DFT results

With DFT-LDA, we obtain for rhombohedral Pb7S6Se (space group R3m) (remark: doubtful: it relaxed to a cell whose proportions differ from the given one's by over 8%) a volume of 31 Å³/atom.
With GFN1-xTB (tight binding), we obtain for tetragonal Pb3CdTe4 (space group I4/mmm) a volume of 30 Å³/atom.
With DFT-LDA, we obtain for monoclinic IrCoCu4Al6 (space group P2/m) a volume of 13 Å³/atom.
Calculations on beta-Si3N4 ((0001) biaxial strain, ε = +1.5%) with GGA-PBE yield a volume of 11 Å³/atom. In the lab, unstrained Si3N4 (P63/m) shows a volume of 10.39 Å³/atom (200 K, diffraction).
With MACE-MPA-0+D3(BJ) (machine-learned potential), we obtain for rhombohedral ordered Mg0.2Zn0.8O (space group R3m) ((0001) biaxial strain, ε = +1.5%) a volume of 12 Å³/atom.
With rVV10, we obtain for trigonal AlB2P3 (space group P3m1) a volume of 16 Å³/atom.
Calculations on rhombohedral ordered Sn0.5Ge0.5Se (space group R-3m) with GGA-PBE yield a volume of 25 Å³/atom.
With rev-vdW-DF2, we obtain for rhombohedral ordered Hg0.5Zn0.5Te (space group R3m) a volume of 33 Å³/atom.
Calculations on monoclinic Pb4SSeTe2 (space group Pm) with r²SCAN+rVV10 yield a volume of 31 Å³/atom.
Calculations on hexagonal Li8CoS6 (space group P63cm) with GGA-PBE yield a volume of 18 Å³/atom.
Calculations on hcp Cu (space group P63/mmc) with DFT-LDA yield a volume of 11 Å³/atom. Experimentally, Cu (Fm-3m) has a volume of 11.49 Å³/atom (180 K, diffraction).
Calculations on monoclinic SnGe2O6 (space group C2) ((001) biaxial strain, ε = +2.4%) with GGA-PBE yield a volume of 16 Å³/atom.
Calculations on Hf3Ta3BC5 (space group Cm) (-1.6% biaxial strain in the (001) plane) with GGA-PBEsol yield a volume of 11 Å³/atom.
Calculations on trigonal ordered Ge0.25Si0.75O2 (space group P3) with r2SCAN meta-GGA yield a volume of 16 Å³/atom.
Calculations on Ge3Si (space group P-6m2) (-3% uniaxial strain along [0001]) with Tersoff (force field) yield a volume of 22 Å³/atom.
Calculations on orthorhombic HfTiN (space group Pmn21) (+3.6% uniaxial deformation along [010]) with GGA-PBE yield a volume of 14 Å³/atom.
Calculations on CSi9 (space group R3m) with PET-OMAD-S (machine-learned potential) yield a volume of 18 Å³/atom.
With GGA-PBE, we obtain for tetragonal MnCd3O4 (space group P4/mmm) a volume of 13 Å³/atom.
Calculations on rhombohedral ordered Sn0.25Ge0.625Si0.125 (space group R3m) with GGA-PBE yield a volume of 26 Å³/atom.
Calculations on fcc Ir (space group Fm-3m) with optB88-vdW yield a volume of 15 Å³/atom. As measured, it has a volume of 14.15 Å³/atom (diffraction).
Calculations on orthorhombic ordered InP0.75Sb0.25 (space group Amm2) with PET-MAD-S 1.6+D3(BJ) (machine-learned potential) yield a volume of 27 Å³/atom.
With GGA-PBE, we obtain for monoclinic RuPtNi2Si4 (space group Pm) a volume of 13 Å³/atom.
Calculations on Na3Ag2Cl5 (space group C2/m) with AM05 yield a volume of 22 Å³/atom.
Calculations on rhombohedral AsSb3Se2Te4 (space group R3m) with PBE+D3(BJ) yield a volume of 28 Å³/atom.
With GGA-PBEsol, we obtain for tetragonal ordered In0.5Ga0.5N (space group P-4m2) a volume of 14 Å³/atom.
Calculations on orthorhombic W2SO9 (space group Cmmm) with SevenNet-l3i5 (machine-learned potential) yield a volume of 14 Å³/atom.
With PET-OMAD-S (machine-learned potential), we obtain for tetragonal ordered Mo0.5W0.5S3 (space group P4mm) (remark: doubtful: it relaxed to a cell whose proportions differ from the given one's by over 8%) a volume of 28 Å³/atom.
With GGA-PBE, we obtain for tetragonal CdZnSn2Sb4 (space group I-4) a volume of 34 Å³/atom.
With PET-MAD-S 1.6 (machine-learned potential), we obtain for monoclinic ZrTa2Mo3C6 (space group P2/m) ((001) biaxial strain, ε = +0.8%) a volume of 11 Å³/atom.
Calculations on In2AlP3 (space group I-4m2) with SCAN yield a volume of 24 Å³/atom.
Calculations on tetragonal Sr2ZrSnO6 (space group I4/m) (-0.8% uniaxial deformation along [001]) with GGA-PBEsol yield a volume of 13 Å³/atom.
With vdW-DF-C09, we obtain for MnBr2 (space group C2/m) (at 1.5 GPa) a volume of 24 Å³/atom.